DFT results

- HfNbSi8W4Zr2 (space group Pm, no. 6): r2SCAN+SOC (remark: doubtful: it includes the strain energy of another functional's geometry) mixing energy relative to HfW2ZrSi4 and NbW2ZrSi4 in the Pm structure 1.432 meV/atom
- GeSi3W2 (space group Aem2, no. 39), aluminum on the silicon site (next to 5 Si and 5 W), dopant: Al, 5.56%: vdW-DF-cx DOS near EF (about ±0.4 eV) 0.167 states/eV per atom
- Cd2HgS5Zn2 (11-20) (space group R3m, no. 160), 8.0 Å thick film: HSE03 electron affinity χ 4.09 eV
- NiPtTe2 (space group R3m, no. 160), iron on the nickel site, 25% Fe doping, +1% biaxial strain in the (0001) plane: rev-vdW-DF2 DOS near EF (about ±0.4 eV) 0.628 states/eV per atom, spin polarization ratio near the Fermi energy -15.02 %, net spin magnetic moment per cell 2.256 μ_B, maximum atom-resolved spin moment 2.334 μ_B
- LuO3Sc (001) (space group C2/m, no. 12), 17.6 Å thick film: PBE γ_surf 0.93 J m⁻²
- AuCuSn2 (11-20) (space group P-3m1, no. 164), 6.3 Å thick film: PET-OMat-S (machine-learned potential) γ_surf 0.68 J m⁻²
- FePd (space group R-3m), Pt substituting for Fe, 1 in 16: PBE energy of substitution -0.72 eV
- Al2N7Sc4Y (space group Cm, no. 8): PBEsol electron effective mass 0.27 m₀
- AsBrSn2 (space group Pmn2_1, no. 31), 2D form, 1 layer thick: rev-vdW-DF2 cleavage energy 0.29 J m⁻²
- CsMnP (space group P4/nmm, no. 129): MACE-MPA-0 (machine-learned potential) V/N 30.6 Å^3/atom [experimental value: volume = 26.67 Å³/atom (diffraction)]
- zirconium titanate (space group Pnc2, no. 30), hafnium on the zirconium site, site fraction 1/4: PBEsol0 calculated maximum bandgap in the neighbourhood of the Fermi energy 5.480 eV, calculated E_LUMO − E_HOMO 5.480 eV [experimental value: undoped ZrTiO4 (alloy, Pbcn): band gap = 3.65 eV (diffuse reflectance at room temperature)]
- 2H-molybdenum ditelluride (space group P6_3/mmc, no. 194), tungsten on the molybdenum site, +2% biaxial strain in the (0001) plane, 1/8 doping: rev-vdW-DF2 a-axis length 3.604 angstrom, c-axis length 13.91 angstrom, mean distance between the dopant and its 6 nearest neighbours 2.747 angstrom, relative change in mean atomic volume 0.045 %
- Ag3In, (111) surface slab, ca. 10 Å thick, outermost indium exchanged for bismuth: PBEsol (remark: doubtful) DOS near EF (about ±0.2 eV) 0.318 states/eV per atom
- Na2NbO6Sb (space group R3, no. 146), neutral antimony antisite on the niobium site, 40-atom cell, chemical potentials of the pure elements: WC (remark: doubtful: it includes the strain energy of another functional's geometry) formation energy E_f 4.09 eV
- face-centered cubic gold (111), 9.4 Å thick film: EAM (force field) γ_surf 0.79 J m⁻² [experimental value: Au (Fm-3m): mean surface energy = 1.39 J/m² (at melting point)]
- tetragonal silicon disulfide (space group I-42d, no. 122), neutral sulfur antisite on the silicon site, 24-atom simulation cell: HSE06@PBE calculated maximum bandgap in the neighbourhood of the Fermi energy 1.543 eV, calculated E_LUMO − E_HOMO 1.543 eV